LiCa6Ni3O12 [C2] by DFT-r2SCAN -> K_0 122 GPa
Co4NiIr5 [Amm2] by DFT-r2SCAN -> K_0 286 GPa
Ba4Zn3Fe2Si3O16 [P1] by DFT-r2SCAN -> K_0 83 GPa
Mg2Al4ZrSiN8 [P1] by DFT-r2SCAN -> K_0 182 GPa
CaMg4Te5 [P63/mmc] by r2SCAN+rVV10 -> K_0 50 GPa
NaLi3Fe4Mo4O20 [Cm] by r2SCAN+U -> K_0 64 GPa
Fe2O3 [P-31c] by r2SCAN+U -> K_0 171 GPa [lab value: Fe2O3 (hematite, R-3c): bulk modulus = 202.7 GPa (polycrystal, 298 K, isothermal, ultrasonic interferometry)]
LiMg2V3Fe2Ir4 [P-3m1] by DFT-r2SCAN -> K_0 177 GPa
YBO3 [Pnma] by DFT-r2SCAN -> K_0 61 GPa [lab value: YBO3 (monoclinic pseudo-vaterite, C2/c): bulk modulus = 164 GPa (high-pressure powder XRD)]
Sr3Mn2Sb2Te2 [R-3m] by r2SCAN+rVV10 -> K_0 42 GPa
BiFeO4 [P2/c] by r2SCAN+U -> K_0 166 GPa
TiNi [Pnma] by DFT-r2SCAN -> K_0 158 GPa [lab value: TiNi (B2, Pm-3m): bulk modulus = 140 GPa]